Simulation summary

Crystal, Symmetry, measured, Method, Volume [Å³/atom]
Mg10Cd4SnTe16, Pma2, -, r²SCAN+rVV10, 34.0
CrGe2, I4/mcm, -, PBEsol, 14.3
CoTe, P4/nmm, -, r²SCAN+rVV10, 22.0
tetragonal GeS2, I-42d, volume 22.88 Å³/atom (diffraction), r²SCAN+rVV10, 23.3
GaAsO4, C2221, "GaAsO4 (P3121): volume 13.63 Å³/atom (293 K, diffraction)", r²SCAN+rVV10, 14.0
CaSb2Te4, R-3m, -, r²SCAN+rVV10, 33.0
CaPbMgTe3, P3m1, -, r²SCAN+rVV10, 30.8
Zr4SnC3, P63/mmc, -, r2SCAN, 15.6
LaZn3As3, C2/m, "LaZn3As3 (Pnma): volume 21.41 Å³/atom (296 K, diffraction)", PBEsol, 21.6
Zr2Cu2As3, P63/mmc, -, r2SCAN, 18.2
Zr3Ru2OsB3, Amm2, -, r2SCAN, 13.3
Ni3Rh3O8, P4332, -, r2SCAN, 10.6
Ti5Ta3Al2B8C2, P63/mmc, -, r2SCAN, 10.8
VO2F, Pcca, -, r²SCAN+rVV10, 14.1
Na2MgGeO4, Pc, -, r2SCAN, 13.3
RhVO4, Cmcm, -, r²SCAN+U, 12.0
LiRhAl2, Fm-3m, volume 13.35 Å³/atom (diffraction), r²SCAN+rVV10, 13.4
MgNbOsIr, F-43m, -, r2SCAN, 15.3
Ti7Sn3O20, Cmmm, -, HSE06, 10.8
V6MoS14, P63/m, -, r²SCAN+D4, 17.8
TlBaBiTeO6, F-43m, -, r²SCAN+rVV10, 15.2
Ca2CuNbO6, P21/c, -, r2SCAN, 11.4
Li2TeO4, C2/c, Li2TeO4 (P4122): volume 10.82 Å³/atom (diffraction), r²SCAN+rVV10, 10.6
YBiO4, P4/nbm, -, HSE06, 13.0